Computed values

When a W substitutional on Cr (WCr) in barite-type barium chromate (1 in every 8 substituted) is calculated with DSH, the calculated width of the largest electronic gap close to EF is 6.518 eV and the calculated occupied-unoccupied gap is 6.518 eV. Measurements on undoped BaCrO4 (Pnma) find a band gap of 2.63 eV (powder, UV-visible diffuse reflectance). We ran r2SCAN50 on Ca substituting for Mo in MgMoN2 in P63/mmc (1 in 8) (remark: doubtful: the moment doesn't fit the electron count, so bands are partly filled on this k-mesh) and found that its calculated width of the largest electronic gap close to EF is 0.401 eV, its calculated occupied-unoccupied gap is 0.000 eV, its net spin magnetization integrated over the cell is 2.5 μ_B and its maximum atom-resolved spin moment is 0.719 μ_B. We ran PBEsol on a Fe substitutional on Ru (FeRu) in RuBa3NaO6 in R-3c (1 in every 4 substituted) (remark: not the ground state) and found that its calculated width of the largest electronic gap close to EF is 0.328 eV and its calculated occupied-unoccupied gap is 0.328 eV. When Mo3MgS4 in P-1 is calculated with GW (G0W0@r2SCAN), the calculated width of the largest electronic gap close to EF is 1.690 eV and the calculated occupied-unoccupied gap is 1.690 eV.